Simulation summary

Compound, Symmetry, Functional, Volume [Å³ per atom], observed
NiAs-type PdTe, -, DFT-r2SCAN, 22, volume = 21.17 Å³/atom (diffraction)
KLaO2, "R-3m, rhombohedral", DFT (LDA), 18, volume = 18.49 Å³/atom (diffraction)